Task: estimate the rev-vdW-DF2 result for Cr2O5 [#59] (remark: doubtful).
Answer: theoretical direct gap E_g,dir 0.476 eV

Q: What does vdW-DF2 give for a (11-20)-oriented surface of ordered In0.5Ga0.5Sb0.5As0.5 [#160] (d_slab = 6.5 Å)?
A: The theoretical electronic band gap is 0.29 eV.

Task: estimate the PBE result for PdPtTe4 [C2/m].
Answer: density ρ 8.811 g/cm3, average nearest-neighbour interatomic distance 2.723 Å, lattice constant a 12.71 Å, b-axis lattice constant 4.092 Å, unit cell dimension c 7.094 Å and β (conventional cell) 123.9 degrees

Q: What does HSE06@PBE give for InAl2N3 [Cmc21]?
A: The theoretical largest gap near E_F is 2.704 eV and the theoretical energy of the lowest unoccupied state relative to the highest occupied state is 2.704 eV.

Task: estimate the LDA result for Y3In2Al2GaN8 [Cm] (remark: doubtful: it includes the strain energy of another functional's geometry).
Answer: formation energy from the elements -1.07 eV/atom

Q: What does rev-vdW-DF2 give for a (11-20)-oriented surface of SnSi2Ge3 [#156] (slab thickness 8.1 Å, H-passivated)?
A: The electron affinity (EA) is 3.54 eV.

Task: estimate the PBE result for a freestanding sheet of CrSiTe3.
Answer: formation energy from the elements -0.17 eV/atom

Task: estimate the PBEsol result for a (11-20)-oriented surface of rhombohedral GaLaO3 (d_slab = 11.1 Å).
Answer: theoretical electronic band gap 2.80 eV
Experimentally, bulk GaLaO3 (Pnma) has a band gap of 4.4 eV.

Task: estimate the PBEsol result for PdSeS [#29].
Answer: volume 19.8 Å3/atom

Q: What does PBE give for LaSeBr [Pnma]?
A: The direction-averaged hole mass m_h (harmonic mean) is 0.594 mₑ, the polycrystalline shear modulus in the Voigt-Reuss-Hill approximation is 17.04 GPa and the polycrystalline Young's modulus (Hill) is 44.15 GPa.

Q: What does PBE give for GaTi2As3 [#187]?
A: The density of states N(E) averaged over approximately E_F ± 0.4 eV is 0.502 states/eV per atom.

Task: estimate the r²SCAN result for P substituting for S in a sheet of TiSTe (under +3% of biaxial strain in its plane, 1 in 12).
Answer: substitution energy 1.66 eV

Q: What does PBE give for a (11-20)-oriented surface of ordered LiTa0.5Nb0.5O3 [#148] (d_slab = 10.4 Å) (remark: doubtful: the cells may differ in a second way, such as a distortion that only some of them made, so their differences needn't come from the stated change)?
A: The surface energy is 0.83 J/m2.

Q: What does PBEsol give for a (110) film of SiO2 (about 9 Å thick)?
A: The valence band maximum below the vacuum level is 7.74 eV.

Task: estimate the r²SCAN result for a lanthanum-on-barium substitution in Ba2H3NO6 [#189] (1/4 substitution).
Answer: lattice constant a 6.718 Å, unit cell dimension c 3.775 Å, average distance from the dopant site to its 15 nearest neighbors 2.733 Å and volume change per atom -6.739 %

Q: What does r²SCAN+D3(BJ) give for a neutral In vacancy in In2SbAs [P-4m2] (32-atom cell, from the pure elements) (remark: doubtful: it includes the strain energy of another functional's geometry)?
A: The energy of formation is 2.71 eV.